Simulation summary

Ge₄S₃SeTe₄ (space group P3m1)
functional: rev-vdW-DF2
calculated electronic band gap: 0.00 eV

Ba₃Ti₂SnO₉ (space group P4/mmm), at 12 GPa
functional: optB88-vdW
CBM effective mass: 0.62 m₀

Ca3ZrTi2O9 (space group P4/mmm)
functional: rigid-ion Morse (force field)
stiffness matrix element C44: 90.61 GPa

HfAuTeSe (space group R3m), at 8 GPa
functional: DFT (PBEsol)
mean density of states in a window of roughly ±0.2 eV centred on EF: 0.589 states/eV per atom
mean magnitude of the group velocity on the Fermi surface: 5.057 10⁵ m/s

HfSSe (space group P3m1), +1% biaxial strain in the (0001) plane
functional: PBEsol+SOC
calculated direct band gap: 1.293 eV

Ga₂PSb (space group P3m1), -2% biaxial strain in the (0001) plane
functional: BLYP
mean density of states in a window of roughly ±0.2 eV centred on EF: 0.062 states/eV per atom
E(ε) − E(0): 7.751 meV per atom
⟨σ∥⟩ (tension positive): -2.362 GPa

SnGe (space group I4̄m2), at 6 GPa
functional: DFT (r2SCAN)
mean density of states in a window of roughly ±0.2 eV centred on EF: 0.371 states/eV per atom
mean magnitude of the group velocity on the Fermi surface: 13.55 10⁵ m/s

layered hexagonal scandium nitride
functional: DFT (PBE)
average volume per atom: 13.6 Å3/atom
observed: ScN (Fm-3m): volume = 11.39 Å³/atom (diffraction)

TiSiTe₂ (space group Pmm2), at 1.5 GPa
functional: DFT (r2SCAN)
N(EF): 0.455 states/eV per atom

4H-cadmium bromide
functional: PBE+D4
calculated electronic band gap: 2.80 eV
observed: CdBr2 (R-3m): optical gap = 4.96 eV (lowest exciton absorption band)

Hg₂SSe (space group Amm2)
functional: rVV10
cell parameter a: 3.917 Å
unit-cell parameter b: 3.803 Å
cell parameter along the c axis: 13.50 Å
density: 8.460 g/cm^3
average nearest-neighbour interatomic distance: 2.733 Å
smallest separation between any mercury atom and another atom: 2.657 Å

HgCdSTe (space group R3m)
functional: SevenNet-0 (machine-learned potential)
stiffness matrix element C44: 8.20 GPa

ZrVP₂Cl₂, 2D form
functional: AM05
mean density of states in a window of roughly ±0.2 eV centred on EF: 0.651 states/eV per atom
spin polarization near the Fermi level: 73.40 %
largest local magnetic moment (spin contribution): 0.844 μ_B

ScGaAl₂N₄ (space group P3m1)
functional: DFT (LDA)
minimum optical phonon frequency ω_min at the Γ point (imaginary modes negative): 96.05 cm^-1

GdNb₆Sn₅ (space group R3̄m)
functional: PBE+U
largest local magnetic moment (spin contribution): 6.920 μ_B

Bi2O2Se (space group I4/mmm), -1.5% uniaxial strain along [001]
functional: DFT (PBEsol)
strain averaged over the two transverse directions: 0.312 %

In₂AlP₃ (space group P3̄m1), P-3m1 order with 17% unlike pairs
functional: PET-OMAD-S (machine-learned potential)
relative energy taking the P3̄m1 atomic ordering with 33% unlike-species pairs as zero: 2.080 meV per atom

CaMnO2 (space group C2/m), -0.8% biaxial strain in the (001) plane
functional: DFT (PBE)
CBM effective mass: 0.99 m₀

InCu7O4 (space group R-3m)
functional: DFT (PBE)
ΔEf: -0.40 eV/atom

gallium phosphide (space group R3̄m), -0.8% biaxial strain in the (10-10) plane
functional: mBJ
direction-averaged hole mass mh (harmonic mean): 0.320 m₀
observed: unstrained GaP (phase not stated): hole mass = 0.6 m_e (4 K)

PNb₂VO₁₀ (space group Pm)
functional: WC
calculated electronic band gap: 1.04 eV

rock-salt tantalum carbide
functional: PBE+SOC
average volume per atom: 11.2 Å3/atom
observed: volume = 11.04 Å³/atom (diffraction)

Ca5OSe4 (space group I4/mmm), on the lattice of Ca5OS4
functional: DFT (PBEsol)
calculated electronic band gap: 1.36 eV

rock-salt hafnium carbide (space group Fm3̄m)
functional: DFT (LDA)
remark: without LO-TO splitting
highest phonon wavenumber at q = 0 (without LO–TO splitting): 462 cm^-1